1. quartz (SiO₂) in P3₂21, trigonal, biaxially strained by +2.4% in the (101̄0) plane: DFT (PBE) average volume per atom 14.0 Å3/atom [observed: unstrained SiO2 (P3221): volume 12.54 Å³/atom (diffraction)]
2. Mg2SnGeN4 in Pc, +2% uniaxial strain along [001], other dimensions held: DFT (PBEsol) mean NN distance 1.954 Å, minimum first-shell distance around Mg 2.080 Å, first-shell Mg bond distance (max.) 2.145 Å
3. B₅AlP₄As₂ in Cm, monoclinic: DFT (PBEsol) average volume per atom 13.5 Å3/atom
4. Hf₃Ag in Pm3̄m, cubic: r2SCAN meta-GGA (remark: doubtful) average Fermi velocity 2.234 10⁵ m/s
5. Ga₇AlP₃As₅ in Pm, monoclinic, +2% biaxial strain parallel to (001), zero out-of-plane strain: PET-OMAD-S (machine-learned potential) strain energy E_s 8.986 meV/atom, mean in-plane normal stress in the tension-positive convention 3.168 GPa
6. In₃Al₂As₅ in Imm2, orthorhombic: r2SCAN meta-GGA formation energy from the elements -0.48 eV atom⁻¹
7. Ge3C in P3m1: PET-OMat-S (machine-learned potential) VRH shear modulus G 41.87 GPa, E_Hill 107.2 GPa, elastic stiffness constant C11 123.7 GPa, elastic stiffness constant C12 49.52 GPa, elastic stiffness constant C13 55.92 GPa, elastic stiffness constant C33 173.9 GPa
8. MnCoNi₂ in F4̄3m, cubic: DFT-LDA net magnetic moment μ 1.40 μB/atom
9. TiMoTe4 in C2/m, +2% uniaxial strain along [010]: DFT-LDA D(E) averaged from about 0.4 eV below to about 0.4 eV above E_F 0.723 states/eV per atom
10. CoPt₂Fe in I4̄m2, tetragonal: EAM (force field) average volume per atom 12.8 Å3/atom
11. D022 TaAl3 in I4/mmm: DFT (PBEsol) D(E) averaged from about 0.2 eV below to about 0.2 eV above E_F 0.157 states/eV per atom, average Fermi velocity 3.501 10⁵ m/s, isotropically averaged Drude plasma energy 1.978 eV, ħω_p,ab 1.935 eV, free-carrier plasma energy in the c direction 2.061 eV, (ρλ)_avg over directions 49.73 10⁻¹⁶ Ω m²
12. HfZr₅N₆ in C2/m, monoclinic, uniaxial strain ∥ [010]: +1.5%: r2SCAN meta-GGA D(E) averaged from about 0.4 eV below to about 0.4 eV above E_F 0.310 states/eV per atom
13. willemite-II Si3N4 in I-43d, at 3 GPa: GFN1-xTB (tight binding) average volume per atom 10.3 Å3/atom [observed: Si3N4 (P63/m) at ambient pressure: volume 10.42 Å³/atom (diffraction)]
14. TaZrTe₄ in P2/m, monoclinic: r²SCAN+rVV10 mean Zr-site bond distance (CN = 6) 2.879 Å
15. TaSiC₂ in Pm, monoclinic, uniaxial strain ∥ [001]: -2.25%: r2SCAN meta-GGA D(E) averaged from about 0.4 eV below to about 0.4 eV above E_F 0.311 states/eV per atom, strain energy E_s 4.517 meV/atom, longitudinal stress in uniaxial tension (+) or compression (−) -5.171 GPa
16. Cd₄Be₃SeTe₆ in R3m, rhombohedral: DFT (PBE) average volume per atom 29.4 Å3/atom
17. MgZn₄O₅ in Cm, monoclinic, -3.6% biaxial strain parallel to (100), zero out-of-plane strain: DFT (PBE) conduction-band effective mass 0.21 m0
18. Ga₅InN₆ in P4/mmm, tetragonal: PET-MAD-S 1.6 (machine-learned potential) VRH shear modulus G 132.5 GPa, E_Hill 334.2 GPa, elastic stiffness constant C11 451.6 GPa, elastic stiffness constant C12 68.41 GPa, elastic stiffness constant C13 180.0 GPa, elastic stiffness constant C33 339.4 GPa
19. Cs₂HgS₂ in Pbam, orthorhombic, biaxially strained by -1.2% in the (010) plane: MACE-MPA-0 (machine-learned potential) strain energy E_s 0.738 meV/atom, mean in-plane normal stress in the tension-positive convention -0.248 GPa
20. Y₃Sc₄GaN₈ in Pmmm, orthorhombic, uniaxial strain ∥ [100]: -1%: DFT (PBEsol) strain energy E_s 1.278 meV/atom, longitudinal stress in uniaxial tension (+) or compression (−) -3.364 GPa
21. Sn₅Ge₃Pb₂ in Cm, monoclinic: PBE+D3(BJ) D(E) averaged from about 0.2 eV below to about 0.2 eV above E_F 0.142 states/eV per atom
22. BaTeSe in Fmmm, -0.5% biaxial strain in the (010) plane: HSE06@PBE calculated minimum vertical band gap 1.902 eV
23. BiTaSe₄, nanosheet, uniaxially strained in-plane by -1%, normal to a shortest lattice vector: DFT (PBEsol) D(E) averaged from about 0.2 eV below to about 0.2 eV above E_F 0.323 states/eV per atom, strain energy E_s 0.840 meV/atom, in-plane uniaxial stress (+ tensile, − compressive) -0.588 N/m
24. NiCuAl₂ in P4/mmm, tetragonal: PET-OMat-S (machine-learned potential) elastic stiffness constant C44 99.98 GPa, polycrystalline Poisson's ratio ν (Hill average) 0.321, polycrystalline longitudinal sound velocity 6.026 km/s, aggregate shear-wave velocity V_S 3.092 km/s, Debye temperature (elastic) 443.4 K
25. Cu₂InAlO₄ in P3̄m1, trigonal: DFT (PBE) conduction-band effective mass 0.52 m0
26. CuBiS₂ in P3m1, trigonal, at a pressure of 6 GPa: DFT (PBE) D(E) averaged from about 0.2 eV below to about 0.2 eV above E_F 0.574 states/eV per atom, average Fermi velocity 4.265 10⁵ m/s
27. Cu2AuIn2 in P3m1, +1% biaxial strain in the (10-10) plane: DFT (PBEsol) c-axis lattice parameter 5.333 Å, density 10.42 g/cm^3, mean NN distance 2.601 Å, minimum first-shell distance around In 2.528 Å, first-shell In bond distance (max.) 2.988 Å, relative change in the (101̄0) interplanar spacing -1.099 %
28. PbSi₂ in P3m1, trigonal: DFT-LDA average volume per atom 24.7 Å3/atom
29. cubic perovskite CsPbF₃: HSE06@PBE calculated VBM–CBM gap 3.67 eV
30. Zr₂TaMoSi₄ in Pmm2, orthorhombic: DFT (PBEsol) density 7.220 g/cm^3, mean NN distance 2.588 Å, cell length a 3.618 Å, lattice parameter b 7.372 Å, c-axis lattice parameter 4.929 Å, mean Zr-site bond distance (CN = 12) 2.939 Å
31. SnSi2C3 in Cm, on the lattice of GeSi2C3: DFT (PBEsol) D(E) averaged from about 0.4 eV below to about 0.4 eV above E_F 0.308 states/eV per atom
32. CsRb₃Au₄ in Im3̄m, cubic: DFT-LDA average volume per atom 30.8 Å3/atom